Calculations on HfZr2C3 (space group Immm) with PBEsol yield a volume of 12.6 Å³/atom.

Calculations on rhombohedral Cd₅S₄Te (space group R3m) with MACE-MPA-0 (machine-learned potential) yield a volume of 28.2 Å³/atom.

With LDA, we obtain for YSc2InN4 (space group Pmmm) a volume of 12.1 Å³/atom.

Calculations on tetragonal SnPbSe₂ (space group P4/mmm) with PET-OMAD-S (machine-learned potential) yield a volume of 27.4 Å³/atom.

With MACE-MPA-0+D3(BJ) (machine-learned potential), we obtain for orthorhombic Bi₄O₄Cl₃Br (space group Amm2) a volume of 19.1 Å³/atom.

With r²SCAN, we obtain for 3R-CaGe₂ (space group R-3m) a volume of 23.9 Å³/atom.

With PBEsol, we obtain for tetragonal RuCuAl₄ (space group P4/mmm) a volume of 16.3 Å³/atom.

With PBEsol, we obtain for orthorhombic Ba₂CaZr₃O₉ (space group Amm2) a volume of 14.4 Å³/atom.

Calculations on AlTaTe4 (space group P2/m) with PBE+D3(BJ) yield a volume of 27.1 Å³/atom.

With LDA, we obtain for rhombohedral V₆BiSb₃ (space group R3m) a volume of 17.2 Å³/atom.

With r²SCAN, we obtain for monoclinic RuNiGe₂ (space group P2₁) a volume of 13.4 Å³/atom.

With PET-OMat-S (machine-learned potential), we obtain for Ni (space group Fm-3m) a volume of 10.8 Å³/atom. When Ni (Fm-3m) is measured, the volume is 10.94 Å³/atom (293 K, diffraction).

Calculations on trigonal ThHf₃Pd₁₂ (space group P-3m1) with PBEsol yield a volume of 16.1 Å³/atom.

Calculations on monoclinic Ta₂WPtSi₄ (space group Pm) with PET-OMat-S (machine-learned potential) yield a volume of 15.1 Å³/atom.

With r2SCAN+rVV10, we obtain for AgAu (space group P4/mmm) a volume of 17.0 Å³/atom.

With PET-MAD-S 1.6 (machine-learned potential), we obtain for zinc-blende GaP (space group F-43m) a volume of 20.2 Å³/atom. In the lab, it shows a volume of 20.24 Å³/atom (diffraction).

Calculations on spinel CdIn₂O₄ (space group Fd-3m) with SevenNet-l3i5 (machine-learned potential) yield a volume of 14.5 Å³/atom. Experiment gives it a volume of 13.75 Å³/atom (diffraction).

With PET-OMat-S (machine-learned potential), we obtain for rhombohedral W₃CrMo₂N₆ (space group R3) a volume of 9.8 Å³/atom.

Calculations on monoclinic AlIn₃Ga₂P₂Sb₄ (space group C2) with PET-MAD-S 1.6 (machine-learned potential) yield a volume of 28.7 Å³/atom.

With SevenNet-0 (machine-learned potential), we obtain for ilmenite-type ZnGeO₃ (space group R-3) a volume of 10.4 Å³/atom.

Calculations on Al2Ti (space group Fm-3m) with PBEsol yield a volume of 19.4 Å³/atom. In the lab, Al2Ti (Cmmm) shows a volume of 16.09 Å³/atom (diffraction).

With PET-OMAD-S (machine-learned potential), we obtain for cubic PdTeSe (space group P2₁3) a volume of 21.5 Å³/atom.

With MACE-MPA-0 (machine-learned potential), we obtain for Cs2Pb2Cl3Br3 (space group Pmmm) a volume of 40.7 Å³/atom.

Calculations on tetragonal TiNbCN (space group I-4m2) with PET-MAD-S 1.6 (machine-learned potential) yield a volume of 10.5 Å³/atom.